Formula  Symmetry  Case  Theory  Remark  Result  expt.
BSb  P42/mnm  +1.2% shear strain between [110] and [001]  PET-OMAD-S (machine-learned potential)  -  ΔE vs. the undeformed cell 0.472 meV atom⁻¹; shear stress σs 0.673 GPa  -
C20H28Br2O4  No. 14  pressurized to 2 GPa  HSE06+D3  -  theoretical lowest direct band-gap energy E_dir 4.888 eV  -
BTe3O3F15  No. 176  -3% biaxial strain parallel to (0001)  HSE06+D3  -  volume 14.1 A^3/atom  unstrained BTe3O3F15 (P63/m): volume 15.40 Å³/atom (diffraction)
Al4Fe5Mn  No. 123  -  MACE-MPA-0 (machine-learned potential)  -  Voigt–Reuss–Hill shear modulus 88.58 GPa; Young's modulus (Voigt–Reuss–Hill average) 220.3 GPa; elastic constant C11 215.1 GPa; elastic constant C12 104.8 GPa; elastic constant C13 116.5 GPa; elastic constant C33 183.4 GPa  -
rock-salt ScP  Fm-3m  -  GGA-PBEsol  -  volume 18.1 A^3/atom  volume 18.74 Å³/atom (diffraction)
Hf3Si4C7  R3m  -  SevenNet-0 (machine-learned potential)  -  Voigt–Reuss–Hill shear modulus 60.78 GPa; Young's modulus (Voigt–Reuss–Hill average) 164.9 GPa; elastic constant C11 313.2 GPa; elastic constant C12 143.2 GPa; elastic constant C13 118.8 GPa; elastic constant C33 337.4 GPa  -
Al5Co2Ta  No. 139  -  MS-PBEl  -  DOS within ~0.2 eV of EF 0.161 states/eV per atom  -
NbGeC2  No. 156  -  r²SCAN  -  volume 13.2 A^3/atom  -
CuBaAsF  No. 129  -  r2SCAN+D3(BJ)-ATM  -  DOS within ~0.2 eV of EF 0.341 states/eV per atom  -
La2S2HF  P-6m2  -  HSE  -  theoretical lowest direct band-gap energy E_dir 3.174 eV; direction-averaged hole mass mh (harmonic mean) 0.925 m_0; Voigt–Reuss–Hill shear modulus 51.11 GPa; Young's modulus (Voigt–Reuss–Hill average) 128.5 GPa; elastic constant C11 178.4 GPa; elastic constant C12 76.03 GPa  -
PbSi5  No. 42  uniaxial [100] strain of -2%  GGA-PBEsol  -  DOS within ~0.4 eV of EF 0.170 states/eV per atom; ΔE vs. the undeformed cell 2.769 meV atom⁻¹; tension-positive uniaxial stress -1.655 GPa  -
ZnNi8  No. 139  uniaxial [110] strain of +1%  PBEsol+DMFT  -  maximum PM-phase persistent d-shell moment 0.275 μB; largest equal-time local magnetic moment of any d shell 1.023 μB; QP mass enhancement 2.144  -
SnHgCs2S4  No. 5  -  r²SCAN  -  formation energy -0.90 eV atom⁻¹  -
GaFe4Ti3  No. 123  -  mBEEF  -  reflectance at 589 nm 55.77 %; refractive index at a wavelength of 589 nm 5.241; optical extinction coefficient at a wavelength of 589 nm 2.906; refractive index at a wavelength of 193 nm 1.104; optical extinction coefficient at a wavelength of 193 nm 2.403  -
C6H10N4O  No. 2  -  HSE06+D3  -  volume 10.0 A^3/atom  volume 10.34 Å³/atom (123 K, diffraction)
CBrN  I4mm  -  r2SCAN+D3(BJ)  -  formation energy 0.41 eV atom⁻¹  CBrN (Pmmn): formation enthalpy 33.58 kcal/mol, or 0.4854 eV/atom (298 K)
Ru4La2GeSb3  No. 115  -  SevenNet-0 (machine-learned potential)  -  volume 21.3 A^3/atom  -
Ag3Na3Sb2  No. 166  -  HSE  -  strong-absorption onset (α = 10 μm⁻¹) 1.420 eV; reflectance at 589 nm 42.69 %; refractive index at a wavelength of 589 nm 4.394; optical extinction coefficient at a wavelength of 589 nm 1.255; refractive index at a wavelength of 193 nm 0.903; optical extinction coefficient at a wavelength of 193 nm 1.606  -
Ni4MnY2Sb3  No. 115  -  MS1  doubtful: it includes the strain energy of another functional's geometry  formation energy -0.64 eV atom⁻¹  -
TiK2Br4I2  No. 12  pressurized to 3 GPa  HSE  -  strong-absorption onset (α = 10 μm⁻¹) 2.353 eV; reflectance at 589 nm 20.34 %; refractive index at a wavelength of 589 nm 2.643; optical extinction coefficient at a wavelength of 589 nm 0.025; refractive index at a wavelength of 193 nm 2.028; optical extinction coefficient at a wavelength of 193 nm 0.469  -
C2H8N2  P21/c  -  rVV10  -  conduction-band effective mass 0.62 m_0  -
Fe5ZrB2  No. 71  -  r²SCAN  -  density 7.276 g cm⁻³; average nearest-neighbor distance 2.231 angstrom; unit-cell edge length a 3.207 angstrom; b lattice parameter 6.586 angstrom; cell length c 8.473 angstrom; average distance from the Zr site to its 20 nearest neighbors 2.973 angstrom  -
In4SbAs3Si4S4  No. 160  -  r²SCAN  -  volume 25.0 A^3/atom  -
CoRuBa2O6  No. 225  -  GGA-PBEsol  -  elastic constant C44 94.61 GPa; highest spin moment of any atom 2.708 μB; νH 0.302; longitudinal wave speed cL in a polycrystal 5.980 km s⁻¹; vt (polycrystal) 3.183 km s⁻¹; θD from elastic constants 456.9 K  -
Y6Rh2Al5SnGe4  Amm2  -  SevenNet-l3i5 (machine-learned potential)  -  volume 20.1 A^3/atom  -
MoCaO4  No. 88  pressurized to 16 GPa  HSE  -  theoretical band-gap energy 4.98 eV  MoCaO4 (I41/a) at ambient pressure: band gap 3.87 eV (powder, optical band gap)
SnGeSe2  No. 6  uniaxial [010] strain of +1.5%  r2SCAN+rVV10  -  direction-averaged hole mass mh (harmonic mean) 0.327 m_0; ΔE vs. the undeformed cell 0.864 meV atom⁻¹; tension-positive uniaxial stress 0.760 GPa  -
PAt3  No. 148  +0.75% biaxial strain parallel to (0001)  DD-PBE0  -  theoretical lowest direct band-gap energy E_dir 1.756 eV  -
ZrSc2PbO6  No. 155  -  r²SCAN  doubtful  conduction-band effective mass 0.78 m_0  -
Hg4SeSTe2  No. 82  -  Stillinger-Weber (force field)  -  elastic constant C44 20.04 GPa; νH 0.347; longitudinal wave speed cL in a polycrystal 2.974 km s⁻¹; vt (polycrystal) 1.439 km s⁻¹; θD from elastic constants 155.1 K  -
C10H16N4O4  No. 14  -  PET-OMat-S+D3(BJ) (machine-learned potential)  -  volume 9.2 A^3/atom  volume 9.21 Å³/atom (150 K, diffraction)
B20 RuGe  No. 198  uniaxial [001] strain of -0.75%  PBEsol+DMFT  -  maximum PM-phase persistent d-shell moment 0.080 μB; largest equal-time local magnetic moment of any d shell 1.466 μB  -